First-principles data

formula & symmetry & method & result & experiment \\
\hline
CsBiGeO4 & P21/m & HSE & calculated smallest direct band-gap energy Eg,dir 4.75 eV; calculated electronic band gap Eg with SOC included 4.30 eV; calculated direct gap Eg,dir with spin-orbit coupling included 4.34 eV & - \\
monoclinic LiPdCl4 & #14 & HSE & calculated smallest direct band-gap energy Eg,dir 2.00 eV & - \\
CeAg2HgCl8 & P2/m & HSE & calculated smallest direct band-gap energy Eg,dir 1.98 eV; calculated electronic band gap Eg with SOC included 1.82 eV; calculated direct gap Eg,dir with spin-orbit coupling included 1.83 eV & - \\
monoclinic K3Ac2PuSe6 & #12 & HSE & calculated smallest direct band-gap energy Eg,dir 2.93 eV & - \\
orthorhombic Cs5ScO4 & #59 & HSE & calculated smallest direct band-gap energy Eg,dir 3.02 eV; calculated electronic band gap Eg with SOC included 2.94 eV & - \\
defect chalcopyrite CdAl2Se4 & - & HSE & calculated smallest direct band-gap energy Eg,dir 3.13 eV; calculated electronic band gap Eg with SOC included 2.99 eV; calculated direct gap Eg,dir with spin-orbit coupling included 2.99 eV & band gap 2.95 eV (single crystal, 295 K, transmittance and reflectance) \\
monoclinic La3NTe3 & #12 & HSE & calculated smallest direct band-gap energy Eg,dir 2.02 eV; calculated electronic band gap Eg with SOC included 1.70 eV; calculated direct gap Eg,dir with spin-orbit coupling included 1.95 eV & - \\
tetragonal Sr2MnSnO6 & #123 & HSE & calculated smallest direct band-gap energy Eg,dir 1.68 eV; calculated electronic band gap Eg with SOC included 1.67 eV & - \\
Ba2AcUO6 & P21/c & HSE & calculated smallest direct band-gap energy Eg,dir 3.89 eV & - \\
triclinic C3H6LiO7P & #2 & HSE & calculated smallest direct band-gap energy Eg,dir 4.77 eV; calculated electronic band gap Eg with SOC included 4.71 eV & - \\
Ba6TeSe5 & C2/m & r2SCAN+rVV10 & calculated smallest direct band-gap energy Eg,dir 2.40 eV; calculated electronic band gap Eg with SOC included 2.02 eV & - \\
C4H12N2O10P2V2 & P21/c & HSE & calculated smallest direct band-gap energy Eg,dir 3.94 eV & - \\